[r²SCAN+rVV10] CsYHgSe3 in Cmcm: volume = 30.9 Å³/atom [measured: volume = 30.65 Å³/atom (153 K, diffraction)]
[DFT (PBE)] Ir3La2Ge in No. 166: volume = 19.4 Å³/atom
[r2SCAN meta-GGA] Mg2Ni3Ge in R-3m: volume = 13.4 Å³/atom
[r2SCAN meta-GGA] Be4SiC3 in No. 166: volume = 7.1 Å³/atom